Simulation summary

crystal  space group  functional  result  measured
Ge1 P2 S6  No. 146  HSE06  calculated minimum direct energy gap 1.97 eV  -
Ag1 B2 O6 Sr2  No. 12  HSE06  calculated minimum direct energy gap 2.09 eV  -
Ga2 S1 Te2  No. 9  HSE06  calculated minimum direct energy gap 2.37 eV; calculated electronic band gap Eg with SOC included 2.15 eV  -
As1 La1 O4  No. 88  HSE06  calculated minimum direct energy gap 6.35 eV; mass density 5.79 g/cm3; energy above the lowest-energy combination of other phases 9 meV per atom  -
In1 S2 Sc1  No. 194  HSE06  calculated minimum direct energy gap 2.21 eV; calculated electronic band gap Eg with SOC included 0.90 eV  -
Al1 Ir1 O8 V2  No. 12  r²SCAN+U  calculated minimum direct energy gap 1.56 eV  -
NaLi2BO3  Pmmn  HSE06  calculated minimum direct energy gap 6.48 eV  -
wurtzite InN  P63mc  HSE06  calculated minimum direct energy gap 0.67 eV  band gap = 0.7 eV (approximate)
half-Heusler ScRhTe  -  r²SCANh  calculated minimum direct energy gap 1.28 eV; calculated electronic band gap Eg with SOC included 1.15 eV; mass density 7.46 g/cm3; energy above the lowest-energy combination of other phases -111 meV per atom  -
Cs1 Hf2 N3  No. 139  r²SCAN  calculated minimum direct energy gap 1.57 eV  -
Gd1 Li2 Nb20 O32 Sc1  No. 1  HSE06  calculated minimum direct energy gap 1.15 eV  -
O6 Po1 Sr3  No. 14  HSE06  calculated minimum direct energy gap 3.75 eV  -
MgHfO3  P63cm  HSE06  calculated minimum direct energy gap 6.61 eV  -
I1 P1 S2 Zn4  No. 82  HSE06  calculated minimum direct energy gap 2.70 eV; mass density 4.43 g/cm3  -
Ba2 Cd1 Hf1 O5  No. 46  HSE06  calculated minimum direct energy gap 3.49 eV  -
Cr1 O4 Ta1  No. 113  r²SCAN  calculated minimum direct energy gap 1.99 eV  Cr1 O4 Ta1 (alloy, P42/mnm): band gap = 2.82 eV (UV-vis diffuse reflectance)